First-principles data

## YSc2In2N5 (C2/m)
GW (G0W0 from r2SCAN) results
calculated lowest direct band-gap energy E_dir: 2.499 eV

## MgPt5 (Cmmm, no. 65), under uniaxial strain of +1.5% in the [100] direction
EAM (force field) results
mean atomic volume: 15.5 Å³/atom

## BeTe2Zn (P-4m2, no. 115), +1.5% axial strain along [001] at fixed cross-section
hybrid DFT (HSE06) results
calculated lowest direct band-gap energy E_dir: 2.897 eV

## HfS3Se7Sn4 (P3m1, no. 156)
r2SCAN+D3(BJ) results
directionally averaged hole effective mass (harmonic mean): 0.298 m0

## MoSSe (Pnma, no. 62)
DFT (PBEsol) results
electronic density of states near the Fermi level (within about 0.4 eV): 0.420 states/eV per atom
isotropic shear modulus μ (Hill approximation): 73.24 GPa
VRH Young's modulus: 183.6 GPa
ν_H: 0.253
longitudinal wave speed c_L in a polycrystal: 5.720 km s⁻¹
transverse elastic wave velocity in the polycrystal: 3.289 km s⁻¹

## Co2GeMn (Fm-3m, no. 225), at p = 10 GPa
DFT (PBEsol) results
electronic density of states near the Fermi level (within about 0.2 eV): 0.303 states/eV per atom
average Fermi velocity: 5.246 10⁵ m/s
electron spin polarization in an energy window around E_F: 96.51 %
largest single-site spin moment (m_max): 2.937 μ_B
observed: Co2GeMn (Fm-3m) at ambient pressure: ordered moment = 3.25 μB (for Mn, XMCD)

## Ir2Ru (P-3m1, no. 164)
hybrid DFT (HSE06) results
ΔH_f: -0.01 eV/atom

## ordered K1.5Li0.5O (Pn-3m, no. 224)
rMGGAC results
calculated bandgap energy: 2.23 eV

## AlMg2NaSe4 (I-42m, no. 121)
hybrid DFT (HSE06) results
calculated lowest direct band-gap energy E_dir: 3.576 eV

## AlPt2Sc3 (Immm, no. 71), -2% biaxial strain parallel to (001)
DFT (r2SCAN) results
longest center-to-vertex distance in the Al coordination polyhedron: 3.152 Å
strain along the (001) plane normal: 1.883 %

## SnCdS2 (P-3m1)
DFT (r2SCAN) results
D_calc: 5.372 g cm⁻³
average nearest-neighbor distance ⟨d_NN⟩: 2.798 Å
lattice parameter a: 3.935 Å
cell parameter along the c axis: 6.806 Å
average Cd-site bond length (12 nearest neighbors): 3.257 Å

## AlCl6Cs2Li (Fm-3m, no. 225), +1.5% biaxial strain parallel to (111)
DFT (r2SCAN) results
remark: without LO-TO splitting
highest-frequency Γ mode without LO–TO splitting: 325 cm-1